compound  space group  system  method  calculated band gap [eV]  lab value
Ta3CN2  Amm2  +2.4% uniaxial strain along [100]  PBEsol  0.00  -
spinel cadmium chromium selenide  -  -1% uniaxial strain parallel to [111]  WC  0.44  unstrained CdCr2Se4 (spinel, Fd-3m): band gap = 1.3 eV (298 K, approximate)
Y2PCl3  #123  -  LDA  0.00  -
WNbSe4  #164  (0001) in-plane biaxial strain of -2.4%  r²SCAN+rVV10  0.00  -
AlGa3O6  #146  (0001) in-plane biaxial strain of +3%  PBE0@PBE  4.73  Al0.5Ga1.5O3 (alloy, monoclinic beta, C2/m): band gap = 5.15 eV (film, XPS energy loss onset)
HfZnLa2O6  #225  -  PBEsol  1.83  -
BiSb3S6  -  2D sheet, biaxial strain ε∥ = +0.8%  HSE06  1.15  -
PbCaCl4  #129  -  LDA  2.95  -